Relaxed structures from a DFT study of As on O's site in SrBi2Ta2O9 (Cmc21)

They can include metastable forms and reference structures, such as a clean host or a free molecule. Learned potentials proposed many of the starting structures, and made any amorphous part.

A periodic cell (AsBi36O161Sr18Ta36, charge +5), relaxed in r2SCAN with forces of up to 0.11 eV/Å left:
252
Lattice="12.5713 8.3291 0 12.5713 -8.3291 0 0 0 -16.6749" pbc="T T T"
Bi 20.101 1.552 -16.36
Bi 17.622 4.278 -16.382
Bi 7.668 4.595 -16.353
Bi 17.591 -1.186 -16.32
Bi 7.36 -1.129 -16.323
O 10.393 -2.7 -15.538
O 14.704 -2.696 -15.517
O 2.157 0.054 -15.514
O 23.09 0.09 -15.497
O 14.658 2.828 -15.509
O 10.47 2.855 -15.518
O 10.875 -5.515 -15.387
O 14.406 -5.506 -15.399
O 5.815 0.045 -15.357
O 14.273 0.033 -15.403
O 10.877 0.08 -15.399
O 10.931 5.615 -15.4
O 14.315 5.595 -15.405
O 6.267 -2.741 -15.113
O 18.831 -2.719 -15.11
O 18.872 0.073 -15.101
O 18.836 2.84 -15.129
O 8.624 -0.871 -14.163
O 4.156 1.732 -14.177
O 8.645 4.543 -14.169
O 12.528 -1.65 -14.094
O 16.55 -1.067 -14.077
O 21.154 1.712 -14.084
O 12.584 3.941 -14.083
O 16.534 4.416 -14.069
O 12.726 -7.137 -14.031
Sr 12.62 -4.191 -14.017
Ta 10.544 -1.433 -14.05
Ta 14.702 -1.354 -14.023
Ta 2.107 1.383 -14.022
Sr 12.591 1.414 -14.018
Ta 22.971 1.426 -14.013
Ta 10.518 4.25 -14.038
Ta 14.655 4.154 -14.008
Sr 12.612 6.973 -13.983
As 5.871 1.343 -13.855
Bi 8.7 1.289 -13.773
Bi 7.479 -4.259 -13.564
Bi 4.803 -1.754 -13.572
Bi 20.087 -1.492 -13.529
Bi 17.632 1.282 -13.546
Bi 17.316 -3.956 -13.257
O 14.673 -2.84 -12.76
O 10.469 2.704 -12.795
O 10.415 -2.846 -12.75
O 2.244 -0.077 -12.749
O 23.09 -0.056 -12.745
O 10.83 -0.017 -12.682
O 14.625 2.691 -12.722
O 10.866 -5.597 -12.632
O 14.471 -5.599 -12.612
O 14.261 -0.047 -12.621
O 5.819 0.108 -12.606
O 10.89 5.516 -12.62
O 14.304 5.513 -12.635
O 5.958 2.746 -12.505
O 6.255 -2.829 -12.363
O 18.786 -2.738 -12.288
O 18.894 -0.016 -12.32
O 18.827 2.736 -12.341
O 8.644 1.081 -11.596
O 12.585 -3.938 -11.379
O 8.588 -4.501 -11.307
O 3.949 -1.835 -11.316
O 21.205 -1.749 -11.338
O 16.532 1.063 -11.3
O 12.515 1.635 -11.301
O 12.614 7.208 -11.323
Sr 12.58 -6.931 -11.218
Ta 10.427 -4.184 -11.238
O 16.525 -4.224 -11.234
Ta 14.584 -4.133 -11.195
Ta 2.109 -1.385 -11.215
Sr 12.545 -1.385 -11.213
Ta 23.053 -1.378 -11.235
Ta 10.547 1.407 -11.181
Ta 14.699 1.378 -11.228
Sr 12.599 4.185 -11.211
Bi 20.108 1.589 -10.758
Bi 17.595 4.345 -10.753
Bi 7.519 -1.207 -10.683
Bi 17.614 -1.167 -10.724
Bi 7.597 4.405 -10.658
Bi 4.924 1.631 -10.63
O 10.5 -2.7 -9.985
O 2.159 0.105 -9.961
O 23.052 0.094 -9.962
O 10.397 2.888 -9.987
O 14.652 2.865 -9.961
O 10.879 -5.487 -9.853
O 14.548 -2.652 -9.946
O 10.897 5.633 -9.855
O 14.292 -5.473 -9.835
O 10.803 0.071 -9.849
O 14.238 0.073 -9.839
O 14.267 5.619 -9.829
O 6.322 -2.683 -9.565
O 6.239 0.156 -9.639
O 6.301 2.92 -9.553
O 18.868 -2.616 -9.53
O 18.89 0.124 -9.526
O 18.84 2.875 -9.531
O 8.578 -1.059 -8.702
O 21.197 1.785 -8.551
O 8.624 4.59 -8.631
O 12.59 -7.16 -8.531
Ta 10.468 -6.915 -8.455
O 12.497 -1.581 -8.498
O 16.507 -1.015 -8.54
O 3.944 1.813 -8.504
O 12.535 3.924 -8.537
Ta 14.671 4.187 -8.451
O 16.519 4.552 -8.524
Ta 14.655 -6.921 -8.424
Sr 12.556 -4.135 -8.408
Ta 10.467 -1.399 -8.442
Ta 14.665 -1.342 -8.448
Sr 12.56 1.399 -8.394
Ta 10.498 4.207 -8.445
Sr 12.568 6.972 -8.425
Bi 7.559 -4.322 -7.997
Bi 17.591 -4.242 -7.963
Bi 20.121 -1.491 -7.954
Bi 7.536 1.264 -7.969
Bi 17.61 1.262 -7.979
Bi 4.979 -1.581 -7.945
O 10.398 -2.865 -7.186
O 14.639 -2.835 -7.192
O 2.11 -0.067 -7.174
O 23.029 -0.06 -7.173
O 10.419 2.719 -7.199
O 14.657 2.706 -7.181
O 10.876 -5.595 -7.064
O 10.769 -0.051 -7.073
O 14.248 -0.04 -7.059
O 10.849 5.52 -7.061
O 14.245 5.505 -7.065
O 14.263 -5.591 -7.048
O 6.295 -2.865 -6.796
O 18.864 -2.834 -6.774
O 18.865 -0.05 -6.763
O 6.235 -0.042 -6.807
O 6.291 2.709 -6.798
O 18.843 2.716 -6.768
O 8.612 -4.576 -5.755
O 16.533 -4.477 -5.813
O 3.946 -1.77 -5.819
O 16.513 1.019 -5.761
O 8.576 1.051 -5.786
O 12.532 1.624 -5.761
Sr 12.567 -6.933 -5.652
Ta 10.458 -4.187 -5.665
Ta 14.68 -4.148 -5.686
O 12.561 -3.927 -5.721
O 21.19 -1.765 -5.722
Ta 23.043 -1.379 -5.662
Ta 10.44 1.395 -5.672
Ta 14.665 1.383 -5.675
Ta 14.664 6.926 -5.668
O 12.572 7.199 -5.73
Sr 12.542 -1.382 -5.646
Sr 12.563 4.155 -5.647
Bi 5.08 1.564 -5.303
Bi 17.628 4.282 -5.266
Bi 7.562 -1.216 -5.217
Bi 17.575 -1.184 -5.217
Bi 20.123 1.58 -5.203
Bi 7.582 4.389 -5.189
O 10.433 -2.694 -4.412
O 14.669 -2.683 -4.407
O 2.146 0.076 -4.385
O 23.019 0.088 -4.385
O 10.436 2.872 -4.406
O 14.665 2.859 -4.404
O 10.86 -5.501 -4.271
O 14.357 -5.497 -4.272
O 10.819 0.063 -4.291
O 14.25 0.065 -4.291
O 10.882 5.613 -4.284
O 14.284 5.61 -4.283
O 6.319 -2.715 -4.05
O 6.292 0.123 -4.083
O 18.854 -2.649 -4.01
O 18.873 0.074 -3.977
O 6.301 2.853 -3.994
O 18.837 2.856 -3.999
O 12.573 -7.19 -2.973
O 12.539 -1.597 -2.971
O 8.582 -1.01 -3.036
O 16.515 -0.994 -3.003
O 21.178 1.776 -2.97
O 12.572 3.926 -2.96
O 16.522 4.545 -2.975
O 8.613 4.571 -3.015
Ta 10.451 -6.915 -2.892
Ta 14.618 -6.922 -2.9
Sr 12.57 -4.127 -2.89
Ta 10.437 -1.378 -2.908
Ta 14.66 -1.356 -2.911
Sr 12.542 1.392 -2.884
Ta 10.459 4.197 -2.899
Ta 14.657 4.166 -2.9
Sr 12.576 6.945 -2.888
O 3.948 1.677 -2.66
Bi 4.965 -1.697 -2.55
Bi 7.499 1.262 -2.556
Bi 20.087 -1.468 -2.534
Bi 7.543 -4.337 -2.441
Bi 17.621 -4.239 -2.431
Bi 17.565 1.215 -2.415
O 10.455 -2.865 -1.627
O 14.643 -2.83 -1.629
O 2.05 -0.054 -1.585
O 22.987 -0.069 -1.603
O 10.431 2.712 -1.626
O 14.702 2.706 -1.616
O 10.899 -5.609 -1.502
O 14.212 -5.587 -1.503
O 10.808 -0.049 -1.51
O 14.269 -0.044 -1.516
O 10.858 5.512 -1.5
O 14.252 5.506 -1.512
O 6.183 -0.045 -1.37
O 6.276 -2.864 -1.256
O 18.887 -2.815 -1.262
O 18.873 -0.066 -1.222
O 6.224 2.649 -1.231
O 18.822 2.708 -1.208
Bi 4.654 1.341 -0.452
O 16.514 -4.554 -0.354
O 3.955 -1.741 -0.319
O 8.623 -4.596 -0.228
O 16.519 0.99 -0.218
O 12.574 1.611 -0.212
O 12.552 7.184 -0.179
Sr 12.599 -6.934 -0.088
Ta 10.461 -4.193 -0.135
Ta 14.673 -4.156 -0.139
O 12.572 -3.931 -0.124
O 21.22 -1.841 -0.086
Sr 12.566 -1.39 -0.137
O 8.596 1.016 -0.062
Ta 10.441 1.377 -0.148
Ta 14.655 1.374 -0.128
Sr 12.577 4.134 -0.115
Ta 14.692 6.903 -0.131
Ta 10.542 6.959 -0.12

A periodic cell (AsBi16O71Sr8Ta16, charge +5), relaxed in r2SCAN with forces of up to 0.21 eV/Å left:
112
Lattice="0 0 -11.1166 0 11.1055 -5.5583 12.5713 -2.7764 0" pbc="T T T"
O 10.485 8.39 -15.48
O 1.78 8.364 -15.389
O 6.278 8.451 -15.086
O 8.645 4.517 -14.159
O 12.568 3.956 -14.102
Ta 10.519 4.151 -13.982
Ta 2.091 6.934 -13.996
Sr 12.567 6.857 -13.982
O 3.987 7.22 -14.012
Bi 5.082 4.213 -13.646
Bi 7.601 6.856 -13.529
Bi 4.892 9.306 -13.534
O 10.531 2.659 -12.726
O 1.994 5.483 -12.711
O 10.429 8.213 -12.744
O 1.711 2.679 -12.611
O 10.871 5.462 -12.605
O 1.718 8.262 -12.614
O 6.271 2.731 -12.473
O 6.344 5.514 -12.348
O 6.307 8.244 -12.31
O 3.953 3.88 -11.618
Bi 4.739 1.632 -11.412
O 8.595 1.036 -11.316
O 3.97 9.248 -11.273
O 0.004 9.932 -11.308
Sr 12.566 -1.392 -11.249
Ta 10.433 1.347 -11.212
Ta 2.11 4.153 -11.237
O 0.053 4.275 -11.205
O 8.645 6.407 -11.247
Sr 0.022 6.863 -11.195
Ta 10.534 6.9 -11.204
Ta 2.121 9.66 -11.203
Bi 7.32 -1.055 -10.8
Bi 7.635 4.47 -10.778
Bi 5.022 7.12 -10.751
O 10.495 2.82 -9.951
O 10.458 8.374 -9.96
O 2.269 0.047 -9.924
O 2.171 5.578 -9.922
O 10.85 -0.004 -9.822
O 5.854 0.291 -9.764
O 2.007 2.751 -9.813
O 10.934 5.567 -9.832
O 1.714 8.329 -9.828
O 5.452 2.72 -9.599
O 6.263 5.567 -9.508
O 6.35 8.349 -9.517
O 8.654 4.565 -8.592
O 0.09 1.123 -8.517
Sr 0.045 4.157 -8.465
O 0.03 6.647 -8.467
O 3.998 7.245 -8.501
Ta 10.395 -1.392 -8.439
O 8.58 -0.898 -8.441
Ta 1.949 1.309 -8.44
As 5.164 1.355 -8.366
Ta 10.5 4.165 -8.442
Ta 2.108 6.933 -8.426
Sr 0.029 9.695 -8.403
Bi 4.928 4.45 -8.03
Bi 4.994 9.476 -8.011
Bi 7.653 6.808 -7.917
Bi 8.085 1.203 -7.821
O 2.182 -0.124 -7.168
O 6.179 0.175 -7.245
O 5.982 2.614 -7.224
O 10.369 2.612 -7.223
O 2.171 5.441 -7.154
O 10.466 8.22 -7.177
O 10.921 -0.112 -7.081
O 1.905 2.672 -7.062
O 1.736 8.263 -7.051
O 10.892 5.463 -7.039
O 6.31 5.538 -6.76
O 6.376 8.313 -6.741
O 8.669 0.942 -5.82
O 0.006 4.368 -5.808
O 8.653 6.539 -5.765
O 3.997 9.305 -5.834
Ta 2.159 9.688 -5.668
O 0.035 9.95 -5.699
Sr 0.02 1.347 -5.611
Ta 10.625 1.366 -5.639
O 4.031 3.876 -5.6
Ta 2.192 4.143 -5.643
Sr 0.052 6.936 -5.638
Ta 10.528 6.915 -5.648
Bi 5.093 7.123 -5.245
Bi 7.593 -1.279 -5.052
Bi 4.947 1.644 -5.066
Bi 7.711 4.431 -5.122
O 2.114 0.038 -4.387
O 10.498 2.814 -4.401
O 2.068 5.593 -4.364
O 10.888 0.017 -4.283
O 1.692 2.797 -4.298
O 10.864 5.574 -4.282
O 6.272 0.1 -4.07
O 6.372 2.881 -4.069
O 6.394 5.724 -3.996
O 8.61 -1.075 -3.075
O 12.566 -1.653 -2.955
O 3.961 1.778 -3.001
Ta 10.491 -1.406 -2.875
Ta 2.075 1.386 -2.896
Sr 0.023 4.163 -2.829
Bi 7.536 1.299 -2.52
O 2.139 -0.08 -1.607
O 10.835 -0.081 -1.499
O 6.212 -0.014 -1.34

A periodic cell (AsBi16O71Sr8Ta16, charge +7), relaxed in HSE06 with forces of up to 0.17 eV/Å left:
112
Lattice="0 0 -11.1166 0 11.1055 -5.5583 12.5713 -2.7764 0" pbc="T T T"
O 10.441 8.4 -15.502
O 1.754 8.332 -15.408
O 6.225 8.583 -15.083
O 8.649 4.541 -14.148
O 0.019 6.704 -14.078
Ta 10.513 4.184 -13.968
Ta 2.062 6.909 -13.985
O 3.959 7.284 -14.011
Sr 0.031 9.663 -13.987
Bi 5.108 4.261 -13.499
Bi 7.58 6.899 -13.455
Bi 4.767 9.275 -13.439
O 10.495 2.673 -12.76
O 2.074 5.461 -12.704
O 10.407 8.228 -12.736
O 1.68 2.691 -12.619
O 10.889 5.483 -12.608
O 1.713 8.273 -12.627
O 6.179 2.673 -12.371
O 6.382 5.522 -12.315
O 6.255 8.264 -12.317
Bi 4.571 1.482 -11.629
O 8.643 1.016 -11.417
O 3.92 3.703 -11.414
O 0 4.358 -11.29
O 3.932 9.269 -11.307
O 0.001 9.955 -11.299
Sr 12.554 -1.415 -11.199
Ta 10.506 1.373 -11.232
Ta 2.072 4.138 -11.203
O 8.675 6.438 -11.239
Sr 0.038 6.899 -11.212
Ta 10.559 6.943 -11.213
Ta 2.091 9.686 -11.206
Bi 7.388 -1.115 -10.74
Bi 7.735 4.566 -10.679
Bi 5.071 7.123 -10.696
O 10.433 2.82 -9.956
O 10.467 8.39 -9.959
O 2.066 0.023 -9.91
O 2.124 5.562 -9.918
O 10.845 0.039 -9.83
O 6.074 0.66 -9.796
O 1.711 2.766 -9.844
O 10.958 5.583 -9.85
O 1.729 8.333 -9.834
O 6.296 5.606 -9.521
O 6.335 8.402 -9.517
O 3.925 1.763 -8.588
O 8.71 4.643 -8.605
O 12.569 -1.658 -8.471
O 8.628 -0.866 -8.498
Ta 10.558 4.231 -8.468
O 0.016 6.673 -8.502
O 3.998 7.134 -8.452
Ta 10.451 -1.407 -8.447
Ta 1.934 1.358 -8.427
As 5.535 1.368 -8.352
Sr 0.023 4.172 -8.432
Ta 2.082 6.951 -8.432
Sr 0.03 9.698 -8.394
O 6.311 2.849 -8.099
Bi 4.83 4.623 -7.969
Bi 8.604 1.331 -7.948
Bi 5.022 9.441 -7.937
Bi 7.67 6.795 -7.815
O 10.381 2.598 -7.28
O 2.127 -0.083 -7.153
O 2.076 5.463 -7.161
O 10.457 8.213 -7.185
O 10.841 -0.05 -7.096
O 5.914 0.358 -7.071
O 1.713 2.711 -7.06
O 1.731 8.274 -7.068
O 10.9 5.448 -7.032
O 6.247 5.564 -6.744
O 6.379 8.32 -6.689
O 8.686 1.052 -5.888
O 4.008 3.907 -5.901
O 8.66 6.507 -5.779
O 3.953 9.398 -5.805
O 12.559 1.603 -5.737
Ta 2.176 4.144 -5.677
O 12.553 7.146 -5.721
Sr 0.006 1.382 -5.644
Ta 10.624 1.378 -5.56
Sr 0.06 6.933 -5.626
Ta 10.536 6.904 -5.628
Ta 2.105 9.683 -5.64
Bi 5.076 7.19 -5.145
Bi 7.574 -1.214 -4.972
Bi 7.643 4.438 -5.006
Bi 4.896 1.555 -4.796
O 2.132 0.027 -4.363
O 10.489 2.867 -4.412
O 2.118 5.572 -4.361
O 10.86 0.026 -4.266
O 1.824 2.778 -4.304
O 10.882 5.589 -4.266
O 6.257 0.121 -3.999
O 6.222 2.994 -3.994
O 6.372 5.797 -3.939
O 12.568 -1.644 -2.998
O 8.608 -1.05 -3.045
Ta 1.963 1.365 -2.875
Ta 10.466 -1.417 -2.846
O 3.961 1.614 -2.78
Sr 0.042 4.168 -2.835
Bi 7.596 1.313 -2.278
O 2.047 -0.063 -1.573
O 10.873 -0.097 -1.515
O 6.209 -0.049 -1.269

A periodic cell (AsBi16O71Sr8Ta16, charge +6, net moment 1 μB), relaxed in HSE06 with forces of up to 0.16 eV/Å left:
112
Lattice="0 0 -11.1166 0 11.1055 -5.5583 12.5713 -2.7764 0" pbc="T T T"
O 10.477 8.38 -15.488
O 1.752 8.331 -15.409
O 6.221 8.543 -15.084
O 8.648 4.519 -14.169
O 0.009 6.699 -14.088
Ta 10.513 4.178 -13.981
Ta 2.054 6.907 -13.987
O 3.951 7.241 -14.009
Sr 0.024 9.68 -14
Bi 5.097 4.244 -13.463
Bi 7.545 6.943 -13.491
Bi 4.708 9.278 -13.433
O 10.505 2.694 -12.732
O 2.065 5.457 -12.711
O 10.444 8.241 -12.727
O 1.684 2.697 -12.619
O 10.879 5.493 -12.622
O 1.703 8.275 -12.64
O 6.182 2.672 -12.333
O 6.391 5.526 -12.33
O 6.225 8.266 -12.335
Bi 4.582 1.462 -11.58
O 8.645 1.032 -11.378
O 3.933 3.725 -11.424
O 0.02 4.355 -11.275
O 3.908 9.22 -11.309
O 0.014 9.965 -11.312
Sr 12.567 -1.41 -11.199
Ta 10.508 1.373 -11.226
Ta 2.081 4.147 -11.205
O 8.669 6.468 -11.225
Sr 0.022 6.898 -11.218
Ta 10.558 6.938 -11.206
Ta 2.069 9.692 -11.204
Bi 7.352 -1.142 -10.755
Bi 7.745 4.595 -10.679
Bi 5.048 7.123 -10.682
O 2.096 0.026 -9.921
O 10.876 0.018 -9.854
O 10.477 2.828 -9.946
O 2.151 5.582 -9.926
O 10.965 5.587 -9.866
O 10.489 8.381 -9.944
O 6.005 0.542 -9.778
O 1.762 2.77 -9.843
O 1.695 8.349 -9.842
O 6.303 5.61 -9.513
O 6.318 8.417 -9.528
O 4.004 1.684 -8.571
O 8.721 4.653 -8.603
O 8.656 -0.915 -8.506
O 0.041 1.123 -8.489
O 0.032 6.689 -8.534
O 3.973 7.267 -8.489
Ta 10.517 -1.415 -8.444
Ta 2.028 1.363 -8.435
Sr 0.037 4.169 -8.439
Ta 10.564 4.209 -8.445
Ta 2.068 6.966 -8.439
Sr 0.013 9.718 -8.405
As 5.659 1.308 -8.255
Bi 8.538 1.232 -8.087
O 6.222 2.905 -7.953
Bi 4.975 9.427 -7.951
Bi 4.798 4.562 -7.945
Bi 7.644 6.783 -7.828
O 2.144 -0.087 -7.159
O 10.515 2.716 -7.183
O 2.083 5.483 -7.166
O 10.465 8.254 -7.17
O 10.919 -0.055 -7.104
O 1.753 2.713 -7.072
O 10.926 5.507 -7.065
O 1.705 8.28 -7.071
O 5.656 0.271 -6.916
O 6.215 5.58 -6.744
O 6.349 8.326 -6.695
O 8.712 1.028 -5.979
O 4.007 3.933 -5.899
O 8.659 6.515 -5.787
O 3.942 9.393 -5.827
Sr 0.022 1.391 -5.656
Ta 2.157 4.153 -5.674
O 0.02 4.353 -5.722
O 12.565 7.157 -5.712
Ta 10.604 1.38 -5.612
Sr 0.035 6.918 -5.643
Ta 10.532 6.909 -5.645
Ta 2.088 9.68 -5.643
Bi 5.059 7.16 -5.161
Bi 7.541 -1.191 -4.995
Bi 7.631 4.424 -5.007
Bi 4.879 1.574 -4.785
O 2.15 0.032 -4.366
O 10.489 2.818 -4.38
O 2.107 5.577 -4.368
O 10.857 0.02 -4.293
O 1.857 2.778 -4.304
O 10.88 5.57 -4.292
O 6.262 0.154 -3.993
O 6.242 2.986 -3.971
O 6.367 5.798 -3.951
O 8.602 -1.049 -3.069
O 0.006 1.155 -3.001
Ta 10.462 -1.394 -2.868
Ta 1.975 1.372 -2.868
Sr 0.023 4.166 -2.852
O 3.966 1.604 -2.74
Bi 7.576 1.326 -2.265
O 2.041 -0.065 -1.577
O 10.87 -0.068 -1.531
O 6.192 -0.028 -1.256

A periodic cell (AsBi16O71Sr8Ta16, charge +5), relaxed in HSE06 with forces of up to 0.14 eV/Å left:
112
Lattice="0 0 -11.1166 0 11.1055 -5.5583 12.5713 -2.7764 0" pbc="T T T"
O 1.726 8.339 -15.421
O 10.513 8.345 -15.449
O 6.24 8.574 -15.08
O 8.648 4.507 -14.195
O 12.535 3.977 -14.115
O 3.949 7.189 -14.11
Ta 10.527 4.151 -13.978
Sr 12.543 6.865 -13.996
Ta 2.077 6.952 -14.018
Bi 5.115 4.32 -13.757
Bi 7.642 6.827 -13.443
Bi 5.062 9.536 -13.389
O 10.548 2.701 -12.683
O 1.923 5.518 -12.709
O 10.472 8.23 -12.696
O 1.662 2.666 -12.63
O 6.168 2.741 -12.611
O 10.853 5.492 -12.63
O 1.701 8.281 -12.637
O 6.351 5.484 -12.385
O 6.32 8.176 -12.285
O 3.865 3.877 -11.761
Bi 4.534 1.811 -11.675
O 8.606 1.07 -11.383
Sr 12.534 -1.403 -11.252
Ta 2.025 4.181 -11.254
O 8.645 6.378 -11.271
O 12.564 7.141 -11.274
O 3.951 9.289 -11.255
Ta 10.432 1.346 -11.207
Sr 12.567 4.11 -11.219
O 0.039 4.281 -11.188
Ta 10.534 6.903 -11.181
Ta 2.108 9.678 -11.229
Bi 7.328 -1.106 -10.808
Bi 4.995 7.189 -10.774
Bi 7.572 4.503 -10.712
O 2.185 0.019 -9.913
O 1.984 2.731 -9.856
O 10.499 2.79 -9.911
O 2.159 5.546 -9.93
O 10.413 8.342 -9.907
O 10.8 -0.031 -9.841
O 5.403 2.784 -9.85
O 10.93 5.544 -9.849
O 1.775 8.303 -9.842
O 6.223 5.64 -9.552
O 6.203 8.431 -9.517
O 6.014 0.285 -9.245
As 4.994 1.632 -8.635
O 8.65 4.599 -8.602
O 0.068 1.139 -8.51
Ta 1.914 1.333 -8.453
O 0.039 6.646 -8.505
Ta 10.376 -1.41 -8.43
O 8.561 -1.066 -8.415
Sr 12.552 1.375 -8.432
Ta 10.457 4.161 -8.438
Ta 2.015 6.931 -8.429
O 3.996 6.951 -8.392
Sr 0.011 9.698 -8.426
Bi 4.784 4.863 -8.036
Bi 5.053 9.588 -7.952
Bi 7.67 6.9 -7.817
Bi 7.839 1.006 -7.716
O 5.938 2.345 -7.351
O 2.186 -0.098 -7.169
O 10.428 2.688 -7.152
O 2.064 5.424 -7.162
O 10.861 -0.09 -7.1
O 1.857 2.675 -7.086
O 10.904 5.484 -7.077
O 1.735 8.261 -7.073
O 10.512 8.266 -7.141
O 6.276 5.635 -6.795
O 6.39 -0.214 -6.662
O 6.424 8.428 -6.705
O 12.543 1.539 -5.771
O 8.663 6.602 -5.835
O 3.964 9.311 -5.772
O 8.655 0.954 -5.715
O 3.984 3.936 -5.681
Ta 2.157 4.138 -5.65
Ta 10.559 6.917 -5.659
Ta 2.128 9.696 -5.663
O 0.022 9.936 -5.715
Sr 12.546 -1.411 -5.625
Ta 10.565 1.366 -5.637
Sr 0.014 6.898 -5.648
Bi 7.535 -1.246 -5.052
Bi 7.697 4.464 -5.087
Bi 5.009 7.25 -5.089
Bi 4.966 1.595 -5.006
O 2.086 0.013 -4.388
O 10.5 2.774 -4.352
O 2.012 5.571 -4.355
O 10.863 -0.02 -4.287
O 1.708 2.766 -4.32
O 10.84 5.555 -4.318
O 6.332 2.949 -4.181
O 6.421 5.781 -3.99
O 6.25 0.109 -3.901
O 0.002 1.107 -2.979
O 3.925 1.725 -2.97
Ta 10.442 -1.373 -2.861
O 8.609 -1.014 -2.869
Ta 1.989 1.372 -2.913
Sr 0.001 4.177 -2.886
Bi 7.563 1.277 -2.417
O 2.118 -0.086 -1.599
O 10.89 -0.044 -1.508
O 6.193 0.02 -1.21

A periodic cell (AsBi16O71Sr8Ta16, charge +4, net moment 1 μB), relaxed in HSE06 with forces of up to 0.19 eV/Å left:
112
Lattice="0 0 -11.1166 0 11.1055 -5.5583 12.5713 -2.7764 0" pbc="T T T"
O 10.49 8.346 -15.465
O 1.709 8.346 -15.422
O 6.325 8.41 -15.077
O 8.62 4.463 -14.207
O 12.536 3.956 -14.087
O 3.933 7.242 -14.119
Ta 10.484 4.132 -14.012
Sr 12.511 6.835 -14.003
Ta 2.073 6.946 -14.009
Bi 5.034 4.011 -13.45
Bi 7.56 6.738 -13.495
Bi 5.076 9.543 -13.541
O 10.509 2.692 -12.709
O 2.017 5.502 -12.706
O 10.813 5.486 -12.652
O 10.436 8.238 -12.71
O 1.691 8.285 -12.652
O 1.697 2.725 -12.646
O 6.267 2.565 -12.421
O 6.263 8.146 -12.361
O 6.316 5.421 -12.325
O 3.929 3.827 -11.489
O 8.658 0.964 -11.4
Sr 12.546 -1.393 -11.293
Sr 12.554 4.117 -11.267
O 3.934 9.295 -11.339
Ta 2.099 9.715 -11.26
O -0.001 9.94 -11.341
Bi 5.064 1.253 -11.189
Ta 10.48 1.35 -11.214
Ta 2.114 4.163 -11.237
O 0.022 4.33 -11.219
O 8.636 6.415 -11.222
Ta 10.49 6.897 -11.214
Bi 7.512 -1.279 -10.823
Bi 4.985 7.19 -10.844
Bi 7.508 4.494 -10.634
O 2.224 0.048 -9.912
O 10.857 -0.032 -9.851
O 10.456 2.804 -9.923
O 2.171 5.577 -9.913
O 10.932 5.552 -9.869
O 1.71 8.347 -9.879
O 10.473 8.342 -9.922
O 1.861 2.754 -9.83
O 6.238 0.03 -9.709
O 5.903 2.668 -9.671
O 6.21 8.448 -9.614
O 6.192 5.692 -9.498
O 8.585 -1.068 -8.507
O 0.042 1.071 -8.516
Ta 1.863 1.339 -8.467
Sr 12.56 1.405 -8.467
Ta 10.455 4.183 -8.455
O 8.643 4.615 -8.546
O 0.016 6.676 -8.545
Ta 1.947 7.006 -8.472
Sr 12.555 6.985 -8.455
Ta 10.396 -1.418 -8.449
O 3.933 7.277 -8.419
As 4.878 2.397 -8.29
Bi 4.977 9.419 -7.974
Bi 7.723 0.997 -7.938
Bi 4.57 5.111 -7.864
Bi 7.641 6.836 -7.845
O 2.209 -0.055 -7.176
O 10.494 2.717 -7.178
O 2.09 5.506 -7.189
O 10.521 8.279 -7.155
O 10.908 -0.092 -7.125
O 6.087 2.396 -7.056
O 1.793 2.694 -7.099
O 10.922 5.51 -7.095
O 1.655 8.311 -7.085
O 6.394 -0.261 -6.853
O 6.322 8.295 -6.764
O 6.288 5.58 -6.74
O 8.669 0.968 -5.906
O 3.945 4.061 -5.843
O 0.002 4.347 -5.805
O 8.661 6.589 -5.837
O 3.934 9.344 -5.805
Ta 10.524 1.357 -5.699
Ta 2.089 4.151 -5.656
Ta 10.528 6.913 -5.674
Ta 2.096 9.697 -5.654
O 0.013 9.969 -5.683
Sr 12.556 -1.412 -5.609
Sr 12.562 4.126 -5.648
Bi 7.536 -1.269 -5.148
Bi 7.556 4.352 -5.085
Bi 4.984 1.499 -4.964
Bi 5.024 7.133 -5.032
O 2.092 0.026 -4.383
O 10.49 2.766 -4.386
O 2.002 5.589 -4.364
O 10.859 0.003 -4.328
O 1.77 2.79 -4.323
O 10.841 5.545 -4.328
O 6.286 2.882 -4.077
O 6.332 0.115 -4.029
O 6.336 5.691 -3.962
O 8.632 -1.019 -2.964
O 0.02 1.165 -2.994
O 3.959 1.681 -2.975
Ta 10.472 -1.373 -2.894
Ta 2.065 1.382 -2.872
Sr 0.007 4.167 -2.881
Bi 7.657 1.197 -2.434
O 2.071 -0.058 -1.586
O 10.898 -0.042 -1.54
O 6.326 -0.108 -1.298
